At the MACE-MPA-0 (machine-learned potential) level, LaIrBiO6 [P312] shows a lowest ω$_{opt}$(Γ) (< 0 if imaginary) of 47.47 cm^-1. According to LDA, orthorhombic Ge$_{2}$N$_{2}$O [Cmc2$_{1}$, #36] has a volume per atom of 13.7 Å³ per atom. As measured, it has a volume of 13.68 Å³/atom (diffraction). According to PBEsol, triclinic MgCdSn$_{2}$P$_{2}$As$_{2}$ [P1, #1] has a hole effective mass (harmonic mean over directions) of 0.121 m₀, an arithmetic mean of the Voigt and Reuss shear moduli of 25.08 GPa, a Young's modulus E in the Hill approximation of 65.67 GPa, a Γ-point frequency of the computational cell's topmost phonon branch of 352.4 cm^-1, a ΔH$_{mix}$ relative to MgSnPAs (Cc) and CdSnPAs (Cc) of -0.211 meV/atom and a VRH Poisson's ratio of 0.309. According to r2SCAN+SOC, PtCuAl2 [Cmme] has a mean density of states in a window of roughly ±0.2 eV centred on E$_{F}$ of 0.205 states/eV per atom. At the BLYP level, rhombohedral Nb$_{2}$AlN [R-3m, #166] shows a mean density of states in a window of roughly ±0.2 eV centred on E$_{F}$ of 0.721 states/eV per atom and an avg. Fermi velocity v$_{F}$ of 2.486 10⁵ m/s. At the PBEsol level, hexagonal TaNiGa [P-6m2, #187] shows a mean density of states in a window of roughly ±0.2 eV centred on E$_{F}$ of 0.757 states/eV per atom, an avg. Fermi velocity v$_{F}$ of 2.869 10⁵ m/s, an arithmetic mean of the Voigt and Reuss shear moduli of 95.03 GPa, a Young's modulus E in the Hill approximation of 246.3 GPa, an elastic stiffness c11 of 346.2 GPa and an elastic stiffness c12 of 149.0 GPa. At the r2SCAN level, orthorhombic AuSn$_{2}$ [Pnnm, #58] shows an a-axis lattice constant of 5.448 Å, a length of lattice vector b of 6.973 Å, a unit-cell parameter c of 4.001 Å, a ρ$_{calc}$ of 9.492 g/cm^3, a ⟨d$_{NN}$⟩ of 2.735 Å and a shortest Au–X distance (X in the first shell) of 2.735 Å. In experiments on AuSn2 (ε, orthorhombic, Pbca), the density is 10.07 g/cm³. According to r2SCAN, MgAg2SnSe4 [I-42m] has a formation enthalpy of -0.58 eV atom⁻¹. At the HSE06 level, tetragonal Zr$_{2}$RhHg [P4/mmm, #123] (remark: doubtful: it relaxed to a cell whose proportions differ from the given one's by over 8%) shows an elastic stiffness c44 of -63.19 GPa. At the PET-OMAD-S (machine-learned potential) level, chalcopyrite CuGaSe$_{2}$ (at 2 GPa) (remark: without LO-TO splitting) shows a maximum zone-center phonon frequency (no LO-TO splitting) of 251 cm^-1. Measurements on CuGaSe2 (I-42d) at ambient pressure find a highest zone-centre phonon of 257 cm⁻¹ (polarised infrared reflectivity). At the PBEsol level, Sc2TiSiC [P4/mmm] (on the lattice of Sc2TiGaC) (remark: without LO-TO splitting) shows a maximum zone-center phonon frequency (no LO-TO splitting) of 617 cm^-1. At the PBEsol level, monoclinic InPS$_{2}$Se$_{2}$ [C2, #5] shows a hole effective mass (harmonic mean over directions) of 0.640 m₀, an arithmetic mean of the Voigt and Reuss shear moduli of 11.46 GPa, a Young's modulus E in the Hill approximation of 28.91 GPa, a VRH Poisson's ratio of 0.261 and a longitudinal wave velocity of the polycrystalline aggregate of 2.985 km s⁻¹.